Calculated properties

HfZrSi2O8 in I-4m2, (110) biaxial strain, ε = -2% by PBEsol → lattice parameter along the a axis 6.604 Å, c-axis lattice parameter 5.854 Å, ρ 5.910 g/cm^3, mean NN distance 1.705 Å, d_min(O–first shell) 1.622 Å, longest center-to-vertex distance in the O coordination polyhedron 1.623 Å
YNb in P-6m2 by PBEsol → lattice parameter along the a axis 3.151 Å, c-axis lattice parameter 5.232 Å, ρ 6.711 g/cm^3, mean NN distance 3.151 Å, d_min(Nb–any atom) 3.151 Å
Sr2CdAlBi4 in I-4m2 by PBE → lattice parameter along the a axis 4.799 Å, c-axis lattice parameter 21.85 Å, ρ 7.592 g/cm^3, mean NN distance 3.241 Å, d_min(Bi–first shell) 3.038 Å, longest center-to-vertex distance in the Bi coordination polyhedron 3.518 Å
CoWP in Pnma by r2SCAN → lattice parameter along the a axis 5.756 Å, length of lattice vector b 3.730 Å, c-axis lattice parameter 6.685 Å, ρ 12.67 g/cm^3, mean NN distance 2.231 Å, d_min(Co–first shell) 2.167 Å
Ba3SrNb2O9 in P-3m1, (0001) biaxial strain, ε = +1.5% by PBE → lattice parameter along the a axis 6.097 Å, c-axis lattice parameter 7.623 Å, ρ 5.612 g/cm^3, mean NN distance 2.194 Å, d_min(Sr–first shell) 2.430 Å, longest center-to-vertex distance in the Sr coordination polyhedron 2.430 Å
umangite (Cu3Se2) by PBEsol → lattice parameter along the a axis 6.209 Å, c-axis lattice parameter 4.327 Å, ρ 6.939 g/cm^3, mean NN distance 2.410 Å, d_min(Se–first shell) 2.389 Å, longest center-to-vertex distance in the Se coordination polyhedron 2.496 Å [measured: a = 6.402, c = 4.276 Å (umangite, tetragonal), density 6.604 g/cm³ (umangite, tetragonal, 298 K, natural mineral)]
TiSi2O6 in C222, at 4 GPa by PBEsol → lattice parameter along the a axis 5.096 Å, length of lattice vector b 9.278 Å, c-axis lattice parameter 5.784 Å, ρ 2.429 g/cm^3, mean NN distance 1.631 Å, d_min(Si–first shell) 1.606 Å
Cs2BiSbO4 in C2, ordering with C2 symmetry, 100% of pairs unlike by PBEsol → lattice parameter along the a axis 8.191 Å, length of lattice vector b 9.481 Å, c-axis lattice parameter 5.785 Å, ρ 5.812 g/cm^3, mean NN distance 2.268 Å
HfNb5N6 in C2/m, ε_[100] = -3.6%, uniaxial by r2SCAN → lattice parameter along the a axis 15.54 Å, length of lattice vector b 3.155 Å, c-axis lattice parameter 5.619 Å, ρ 9.329 g/cm^3, mean NN distance 2.173 Å, d_min(N–first shell) 2.150 Å
Ge2SnMgO4 in P4mm, at 1.5 GPa by rVV10 → lattice parameter along the a axis 3.804 Å, c-axis lattice parameter 8.490 Å, ρ 4.762 g/cm^3, mean NN distance 2.082 Å, d_min(Ge–first shell) 2.117 Å, longest center-to-vertex distance in the Ge coordination polyhedron 2.132 Å
MnFePtNi9 in P4mm by PBEsol → lattice parameter along the a axis 3.535 Å, c-axis lattice parameter 10.61 Å, ρ 10.45 g/cm^3, mean NN distance 2.471 Å
Pt2HgSe3 in P-3m1 by r2SCAN → lattice parameter along the a axis 7.434 Å, c-axis lattice parameter 5.418 Å, ρ 10.60 g/cm^3, mean NN distance 2.540 Å [measured: a = 7.348, c = 5.295 Å (powder X-ray diffraction), density 10.9 g/cm³ (jacutingaite, synthetic)]
Al4GaP4Sb in Cm, -4.5% biaxial strain in the (001) plane by PBE → lattice parameter along the a axis 19.84 Å, length of lattice vector b 3.812 Å, c-axis lattice parameter 5.840 Å, ρ 3.300 g/cm^3, mean NN distance 2.371 Å, d_min(Al–first shell) 2.336 Å
SrFe2P2 in I4/mmm, at 2.5 gigapascals by PBEsol → lattice parameter along the a axis 3.771 Å, c-axis lattice parameter 10.84 Å, ρ 5.631 g/cm^3, mean NN distance 2.361 Å, Sr-site bond length averaged over the 22 nearest neighbours 3.367 Å [measured: SrFe2P2 (I4/mmm) at ambient pressure: a = 3.825, c = 11.612 Å (crystal structure determination)]
NaMnF4 in P2_1/c, without spin polarization by PBE → lattice parameter along the a axis 5.995 Å, length of lattice vector b 4.857 Å, c-axis lattice parameter 5.431 Å, ρ 3.393 g/cm^3, mean NN distance 1.952 Å [measured: NaMnF4 (P21/c): a = 5.736, b = 4.892, c = 5.748 Å (single crystal, single-crystal X-ray diffraction, on the paper's own axes)]
CrNiP in Pnma by PBE → lattice parameter along the a axis 5.831 Å, length of lattice vector b 3.524 Å, c-axis lattice parameter 6.811 Å [measured: a = 5.796, b = 3.534, c = 6.812 Å (298 K, powder X-ray diffraction, on the paper's own axes)]